First-principles data

## PbCa2F6 in P-3m1
SevenNet-0 (machine-learned potential) results
mean atomic volume: 15 Å³ per atom

## InScAl2N4 in P-42m
SevenNet-0 (machine-learned potential) results
mean atomic volume: 13 Å³ per atom

## ordered Sn0.3Si0.7 in R3m, +0.75% biaxial strain parallel to (0001)
MACE-MPA-0 (machine-learned potential) results
mean atomic volume: 25 Å³ per atom

## AlB5P6 in Amm2
PBE+D3(BJ) results
mean atomic volume: 16 Å³ per atom

## Ni3N4 in Fd-3m
PET-OMAD-S (machine-learned potential) results
mean atomic volume: 9 Å³ per atom

## Cd2PbS3 in Imm2
DFT (PBE) results
mean atomic volume: 29 Å³ per atom

## GeAs2S2Te2 in Imm2
DFT (PBEsol) results
mean atomic volume: 24 Å³ per atom

## CsCl-type TiRu
DFT (LDA) results
mean atomic volume: 14 Å³ per atom
observed: volume = 14.42 Å³/atom (diffraction)

## BiGa2Cr9 in Pmmm
DFT (PBE) results
mean atomic volume: 13 Å³ per atom

## Cu (copper)
WC results
mean atomic volume: 12 Å³ per atom
observed: volume = 11.81 Å³/atom (diffraction)

## GeSSe in P3m1
PET-MAD-S 1.6+D3(BJ) (machine-learned potential) results
mean atomic volume: 21 Å³ per atom

## Ru3ThSi2 in P6/mmm, +1% biaxial strain parallel to (11-20)
DFT (PBEsol) results
mean atomic volume: 16 Å³ per atom

## La2ScFeO6 in R-3, at 10 GPa
DFT (PBEsol) results
mean atomic volume: 11 Å³ per atom

## ordered Sc0.5Al0.5N in P3m1
DFT (PBE) results
mean atomic volume: 13 Å³ per atom

## rock-salt CaSe in Fm-3m
PW91 results
mean atomic volume: 26 Å³ per atom

## Ba2YCu3O8 in P4/mmm
DFT (r2SCAN) results
mean atomic volume: 12 Å³ per atom

## CaF2-type cobalt disilicide
DFT (LDA) results
mean atomic volume: 12 Å³ per atom
observed: volume = 12.87 Å³/atom (diffraction)

## ordered Cu3Sn0.5Si0.5 in Pmm2
PET-OMAD-S (machine-learned potential) results
mean atomic volume: 13 Å³ per atom

## Ba4Bi2PN in Amm2
PET-MAD-S 1.6 (machine-learned potential) results
mean atomic volume: 36 Å³ per atom

## RuTiAs in P-62m, at 2 GPa
RPBE results
mean atomic volume: 15 Å³ per atom

## InAs (indium arsenide) in P4/nmm
r2SCAN+rVV10 results
mean atomic volume: 24 Å³ per atom
observed: InAs (F-43m): volume = 27.79 Å³/atom (diffraction)

## InN (indium nitride)
PW91 results
mean atomic volume: 16 Å³ per atom
observed: volume = 15.39 Å³/atom (diffraction)

## TiNbSi2 in Cmmm, -1.2% biaxial strain in the (001) plane
DFT (PBEsol) results
mean atomic volume: 15 Å³ per atom

## ordered In0.6Ga0.4Sb in R3m, -0.75% biaxial strain parallel to (0001)
MACE-MPA-0 (machine-learned potential) results
mean atomic volume: 33 Å³ per atom

## SnSi3O8 in Pmm2, -2% uniaxial strain along [001]
PET-MAD-S 1.6 (machine-learned potential) results
mean atomic volume: 9 Å³ per atom

## InPdAg2Au in R3m, -1.2% biaxial strain parallel to (0001)
DFT (r2SCAN) results
mean atomic volume: 18 Å³ per atom

## CaZn5 in P6/mmm
PBE+D3(BJ) results
mean atomic volume: 17 Å³ per atom

## WTa7 in Im-3m, +1.5% biaxial strain parallel to (001)
DFT (PBE) results
mean atomic volume: 18 Å³ per atom

## rhombohedral graphite (C) in R-3m, started as R-3m (form 2)
optB86b-vdW results
mean atomic volume: 9 Å³ per atom
observed: volume = 8.74 Å³/atom (diffraction)

## PbInS in R-3m
DFT (LDA) results
mean atomic volume: 27 Å³ per atom

## ZnSiO3 (zinc metasilicate) in R32, uniaxial strain ε = +3.6% along [0001]
rigid-ion Morse (force field) results
mean atomic volume: 9 Å³ per atom
observed: unstrained ZnSiO3 (C2/c): volume = 11.05 Å³/atom (diffraction)

## ZrPtGe in F-43m, at 4 GPa
DFT (PBEsol) results
mean atomic volume: 19 Å³ per atom
observed: ZrPtGe (Pnma) at ambient pressure: volume = 16.91 Å³/atom (295 K, diffraction)